Simulation summary

MgTe in P42/mnm, at 4 GPa
functional: r2SCAN
volume per atom: 24.5 Å3/atom
experiment: MgTe (P63mc) at ambient pressure: volume 32.42 Å³/atom (diffraction)